{"formula": "K8HfMo6O24", "sg": "P21/c", "xc": "r2SCAN", "calculated band gap [eV]": 4.48}
{"formula": "Zn3SeS2", "sg": "Imm2", "xc": "HSE06", "calculated band gap [eV]": 2.92}
{"formula": "Rh2FeGa", "sg": "I4/mmm", "xc": "r2SCAN", "calculated band gap [eV]": 0.00}
{"formula": "Li15FeO7N", "sg": "Cm", "xc": "HSE06", "calculated band gap [eV]": 3.92}
{"formula": "TiSi5O12", "sg": "P2", "xc": "r2SCAN+U", "calculated band gap [eV]": 5.05}
{"formula": "In3SbAs2", "sg": "Cmc21", "xc": "QSGW", "calculated band gap [eV]": 0.48}
{"formula": "Ca3MgRu2Si2", "sg": "P4/nmm", "xc": "r2SCAN+rVV10", "calculated band gap [eV]": 0.00}
{"formula": "ordered In0.2Al0.8Sb0.8As0.2", "sg": "R3m", "xc": "HSE06", "calculated band gap [eV]": 1.14}
{"formula": "BeB12H12", "sg": "I4/mcm", "xc": "HSE06", "calculated band gap [eV]": 6.66}
{"formula": "Nb4KrF22", "sg": "P-1", "xc": "HSE06", "calculated band gap [eV]": 5.55}
{"formula": "RbY3F10", "sg": "Fm-3m", "xc": "r2SCAN", "calculated band gap [eV]": 7.77}
{"formula": "CaCdHf2O6", "sg": "P21/m", "xc": "r2SCAN", "calculated band gap [eV]": 4.02}
{"formula": "Li2W5S12", "sg": "P2", "xc": "HSE06", "calculated band gap [eV]": 1.99}
{"formula": "cesium stannate", "sg": "Cmcm", "xc": "HSE06", "calculated band gap [eV]": 4.22}
{"formula": "BaIr2Al9", "sg": "P6/mmm", "xc": "r2SCAN", "calculated band gap [eV]": 0.00}
{"formula": "Ag7RhC32N24", "sg": "P1", "xc": "HSE06", "calculated band gap [eV]": 3.66}
{"formula": "TaRe", "sg": "Pm-3m", "xc": "r2SCAN+rVV10", "calculated band gap [eV]": 0.00}
{"formula": "CrWO6", "sg": "P21/c", "xc": "HSE06", "calculated band gap [eV]": 3.70}
{"formula": "LaSb3S6", "sg": "P21/m", "xc": "r2SCAN+rVV10", "calculated band gap [eV]": 1.11}
{"formula": "CaY3BiSi3O13", "sg": "P-3", "xc": "r2SCAN", "calculated band gap [eV]": 4.63}
{"formula": "Ca3HfSnO7", "sg": "Pmc21", "xc": "HSE06", "calculated band gap [eV]": 4.42}
{"formula": "V3Ni13Zn2", "sg": "Cmmm", "xc": "r2SCAN", "calculated band gap [eV]": 0.00}
{"formula": "Cu2GeSeS2", "sg": "Imm2", "xc": "HSE06", "calculated band gap [eV]": 0.75}
{"formula": "TlLa15AcIr15O48", "sg": "P1", "xc": "r2SCANh", "calculated band gap [eV]": 1.92}
{"formula": "RbBaZrNbO6", "sg": "P42/mmc", "xc": "DD-RSH-CAM with spin-orbit coupling", "calculated band gap [eV]": 4.68}
{"formula": "NaGe3P3", "sg": "Pnma", "xc": "HSE06", "calculated band gap [eV]": 0.55, "experimental value": "NaGe3P3 (Pmc21): optical gap = 2.06 eV (at an unstated temperature, by diffuse reflectance)"}
{"formula": "Sc3Hf4Co4Cu3Sn3Sb4", "sg": "Imm2", "xc": "r2SCAN", "calculated band gap [eV]": 0.34}
{"formula": "SrSn3O4", "sg": "P-62c", "xc": "HSE06", "calculated band gap [eV]": 2.39}
{"formula": "Mg12AsTe10Br", "sg": "P-42m", "xc": "HSE06", "calculated band gap [eV]": 2.92}
{"formula": "ordered CaGa1.75Al0.25O4", "sg": "Pmn21", "xc": "HSE06", "calculated band gap [eV]": 5.27}
{"formula": "Mn2Si4O11", "sg": "P-1", "xc": "r2SCAN+U+rVV10", "calculated band gap [eV]": 2.19}
{"formula": "BaCdTiTe4", "sg": "Ama2", "xc": "HSE06", "calculated band gap [eV]": 2.13}